DFT results

D022-Ga₃Ti, constrained to the TiAl₃ lattice; DFT (PBEsol); electronic DOS in a window of about ±0.2 eV centered on the Fermi energy: 0.405 states/eV per atom; average Fermi velocity: 4.999 10⁵ m/s; polarization-averaged intraband plasma energy: 4.474 eV; ω_p (basal plane): 4.581 eV; Drude plasma energy ħω_p along the c axis: 4.250 eV; direction-averaged ρλ: 14.20 10⁻¹⁶ Ω m²
rhombohedral AlNi (space group R3̄m, no. 166), constrained to the PtAl lattice; DFT (PBEsol); electronic DOS in a window of about ±0.2 eV centered on the Fermi energy: 0.472 states/eV per atom; average Fermi velocity: 5.725 10⁵ m/s; maximum site-projected spin moment: 0.000 μB
tetragonal NbTi₃ZrN₅ (space group I4mm, no. 107), under biaxial strain of -3% in the (001) plane; DFT-LDA; electronic DOS in a window of about ±0.2 eV centered on the Fermi energy: 0.336 states/eV per atom
cubic Al₄Ni₃Co (space group Im3̄m, no. 229), under biaxial strain of -0.5% in the (001) plane; DFT (PBEsol); electronic DOS in a window of about ±0.2 eV centered on the Fermi energy: 0.563 states/eV per atom; electron spin polarization in an energy window around E_F: -18.21 %; maximum site-projected spin moment: 0.567 μB; elastic strain energy: 0.236 meV per atom; average in-plane stress (tensile positive): -0.680 GPa
Pb5C3Ge2 (space group P3m1); DFT (PBEsol); electronic DOS in a window of about ±0.2 eV centered on the Fermi energy: 0.263 states/eV per atom
Pd3GaBiS2 (space group R-3m), -3% biaxial strain in the (10-10) plane; DFT (PBEsol); electronic DOS in a window of about ±0.2 eV centered on the Fermi energy: 0.422 states/eV per atom
rhombohedral Hf₂CSi (space group R3̄m, no. 166); r2SCAN meta-GGA; electronic DOS in a window of about ±0.2 eV centered on the Fermi energy: 0.343 states/eV per atom
trigonal PdPtSbBi (space group P3m1, no. 156); DFT (PBE); electronic DOS in a window of about ±0.2 eV centered on the Fermi energy: 0.555 states/eV per atom; average Fermi velocity: 7.007 10⁵ m/s; G_Hill: 23.28 GPa; E_Hill: 64.99 GPa; elastic stiffness constant C11: 125.3 GPa; elastic stiffness constant C12: 93.34 GPa
orthorhombic Si₃GeTa₂ (space group F222, no. 22); DFT (PBE); electronic DOS in a window of about ±0.2 eV centered on the Fermi energy: 0.597 states/eV per atom
tetragonal Pt₃Ir₃Hf₂B₂ (space group P4mm, no. 99); r2SCAN meta-GGA; electronic DOS in a window of about ±0.2 eV centered on the Fermi energy: 0.358 states/eV per atom
GaAlNSb (space group R3m); rVV10 (remark: doubtful); electronic DOS in a window of about ±0.2 eV centered on the Fermi energy: 0.248 states/eV per atom; average Fermi velocity: 8.957 10⁵ m/s
trigonal SiC (space group P3m1, no. 156); vdW-DF2 (remark: doubtful: it relaxed to a cell whose proportions differ from the given one's by over 8%); electronic DOS in a window of about ±0.2 eV centered on the Fermi energy: 0.166 states/eV per atom
CoPtO₂ delafossite; DFT (PBEsol) (remark: doubtful); electronic DOS in a window of about ±0.2 eV centered on the Fermi energy: 0.148 states/eV per atom
cubic CoTiLa₂O₆ (space group Fm3̄m, no. 225); DFT-LDA; electronic DOS in a window of about ±0.2 eV centered on the Fermi energy: 0.226 states/eV per atom; electron spin polarization in an energy window around E_F: 96.64 %; maximum site-projected spin moment: 0.867 μB [lab value: CoTiLa2O6 (P21/c): ordered moment = 2.88 μB (for Co, 1.5 K, neutron powder diffraction)]
tetragonal Zn₄SSe₃ (space group P4/mmm, no. 123); PBE+SOC (remark: doubtful); electronic DOS in a window of about ±0.2 eV centered on the Fermi energy: 0.179 states/eV per atom
tetragonal PtOS (space group P4/nmm, no. 129); DFT-LDA; electronic DOS in a window of about ±0.2 eV centered on the Fermi energy: 0.559 states/eV per atom
hexagonal WTaSe₂Te₂ (space group P6̄m2, no. 187); LDA (VWN); electronic DOS in a window of about ±0.2 eV centered on the Fermi energy: 0.830 states/eV per atom
cubic Nb₃HfN₄ (space group Pm3̄m, no. 221); r2SCAN meta-GGA; electronic DOS in a window of about ±0.2 eV centered on the Fermi energy: 0.454 states/eV per atom
Ni2AuAlSb2 (space group R3m); r2SCAN+rVV10; electronic DOS in a window of about ±0.2 eV centered on the Fermi energy: 0.378 states/eV per atom
A15 V₃Ge (space group Pm3̄n, no. 223), under biaxial strain of -1.5% in the (001) plane; DFT (PBEsol); electronic DOS in a window of about ±0.2 eV centered on the Fermi energy: 1.342 states/eV per atom; elastic strain energy: 2.963 meV per atom; average in-plane stress (tensile positive): -3.952 GPa
orthorhombic TiMnSe₂Br₂ (space group Pmm2, no. 25); PBE+D2; electronic DOS in a window of about ±0.2 eV centered on the Fermi energy: 0.411 states/eV per atom; electron spin polarization in an energy window around E_F: 55.34 %; maximum site-projected spin moment: 3.872 μB
tetragonal Ti₄CN₂ (space group I4/mmm, no. 139); LAK; electronic DOS in a window of about ±0.2 eV centered on the Fermi energy: 0.577 states/eV per atom
trigonal Al₂Nb₃ZrC₂ (space group P3m1, no. 156), at 6 GPa; DFT-LDA; electronic DOS in a window of about ±0.2 eV centered on the Fermi energy: 0.385 states/eV per atom
hexagonal VInP₂I₂ (space group P6̄m2, no. 187); MS2; electronic DOS in a window of about ±0.2 eV centered on the Fermi energy: 0.392 states/eV per atom
PtNiGe2 (space group Pmn21), +3.6% shear strain between [010] and [001]; DFT (PBEsol); electronic DOS in a window of about ±0.2 eV centered on the Fermi energy: 0.301 states/eV per atom; elastic strain energy: 5.858 meV per atom; shear stress: 3.529 GPa
tetragonal Bi₂MnCa (space group P4/nmm, no. 129); PW91 (remark: not the ground state); electronic DOS in a window of about ±0.2 eV centered on the Fermi energy: 0.665 states/eV per atom; electron spin polarization in an energy window around E_F: -9.92 %; maximum site-projected spin moment: 3.420 μB [lab value: ordered moment = 3.73 μB (for Mn, 10 K, neutron powder diffraction)]
1T-TiTe2 (space group P-3m1); DFT-LDA; electronic DOS in a window of about ±0.2 eV centered on the Fermi energy: 0.466 states/eV per atom; average Fermi velocity: 4.663 10⁵ m/s
rhombohedral HgSnS₂ (space group R3̄m, no. 166); DFT (PBE); electronic DOS in a window of about ±0.2 eV centered on the Fermi energy: 0.322 states/eV per atom; average Fermi velocity: 5.594 10⁵ m/s
TaCo3 (space group Pm-3m), on the lattice of TaRu3; DFT-LDA; electronic DOS in a window of about ±0.2 eV centered on the Fermi energy: 1.172 states/eV per atom; average Fermi velocity: 1.935 10⁵ m/s; electron spin polarization in an energy window around E_F: -59.78 %; maximum site-projected spin moment: 0.676 μB
hexagonal ReSSe (space group P6₃mc, no. 186); PBE+D3(BJ); electronic DOS in a window of about ±0.2 eV centered on the Fermi energy: 0.721 states/eV per atom; G_Hill: 33.64 GPa; E_Hill: 83.96 GPa; elastic stiffness constant C11: 143.9 GPa; elastic stiffness constant C12: 9.95 GPa; elastic stiffness constant C13: 36.55 GPa
trigonal TaSiC₂ (space group P3m1, no. 156); DFT (PBEsol); electronic DOS in a window of about ±0.2 eV centered on the Fermi energy: 0.487 states/eV per atom; average Fermi velocity: 3.332 10⁵ m/s; G_Hill: 100.2 GPa; E_Hill: 258.9 GPa; elastic stiffness constant C11: 377.5 GPa; elastic stiffness constant C12: 125.4 GPa
tetragonal TiHfN₂ (space group P4/mmm, no. 123); WC; electronic DOS in a window of about ±0.2 eV centered on the Fermi energy: 0.393 states/eV per atom; average Fermi velocity: 7.648 10⁵ m/s